Simulation summary

crystal & space group & system & theory & remark & mean atomic volume [Å3/atom] & measured \\
\hline
hexagonal GaCuS$_{2}$ & P6$_{3}$/mmc & - & SevenNet-l3i5 (machine-learned potential) & - & 19.9 & GaCuS2 (I-42d): volume = 18.75 Å³/atom (diffraction) \\
monoclinic GaBN$_{2}$ & Cm & - & PBEsol & - & 8.4 & - \\
cubic RuMoTi$_{2}$ & Fm$\bar{3}$m & - & LDA & - & 14.3 & - \\
SnGeSSe & Pmmn & - & BEEF-vdW & doubtful: it relaxed to a cell whose proportions differ from the given one's by over 8% & 26.3 & - \\
trigonal Zn$_{2}$MgP$_{2}$ & P$\bar{3}$m1 & - & PET-OMat-S (machine-learned potential) & - & 17.6 & - \\
Zn5CdSe6 & P31m & - & Stillinger-Weber (force field) & - & 23.5 & - \\
2H-WTe2 & P63/mmc & - & r2SCAN+rVV10 & - & 25.7 & - \\
SnZnCu2SeSTe2 & Cm & - & PBEsol & - & 24.3 & - \\
trigonal SnGeSi$_{4}$ & P3m1 & under uniaxial strain of +0.8% in the [0001] direction & HSE06 & - & 22.9 & - \\
orthorhombic SrBaO$_{4}$ & Pmmn & 2:2 superlattice & r2SCAN+D3(BJ)-ATM & - & 16.7 & - \\
tetragonal Pt$_{2}$Sc$_{3}$Mg & P4/mmm & - & MS1 & - & 19.3 & - \\
tetragonal Al$_{4}$Ti$_{2}$Sc & I4/mmm & - & r2SCAN & - & 17.4 & - \\
tetragonal AlCd$_{2}$AgTe$_{4}$ & I$\bar{4}$2m & (001) plane strained biaxially by +3% & LDA & - & 31.1 & - \\
tetragonal CdSiN$_{2}$ & I$\bar{4}$2d & under an applied pressure of 6 GPa & PET-OMAD-S+D3(BJ) (machine-learned potential) & - & 11.2 & - \\
Ba2Ag5YSe5S & Cm & - & SevenNet-0 (machine-learned potential) & - & 26.0 & - \\
orthorhombic SiGeO$_{4}$ & P2$_{1}$2$_{1}$2 & - & PBEsol & - & 8.4 & - \\
rutile SnO$_{2}$ & P4$_{2}$/mnm & (100) plane strained biaxially by +2% & PBEsol & - & 12.4 & unstrained SnO2 (P42/mnm): volume = 11.92 Å³/atom (diffraction) \\
K2CdSnS4 & I-4 & at 1 GPa & PBEsol & - & 26.9 & - \\
monoclinic HfS$_{2}$ & C2/m & - & r2SCAN & - & 22.6 & - \\
A15 Ta3Ge & Pm-3n & - & HSE06 & - & 17.1 & - \\
rhombohedral GaIn$_{3}$ScN$_{5}$ & R3m & (0001) plane strained biaxially by -0.75% & HSE06 & - & 14.3 & - \\
tetragonal ZnRhHfSc & P4mm & - & r2SCAN & - & 17.6 & - \\
AlRu2B2 & P4/mbm & - & HSE06 & - & 10.1 & - \\
ZrRu2Sn & Fm-3m & - & rev-vdW-DF2 & - & 17.0 & - \\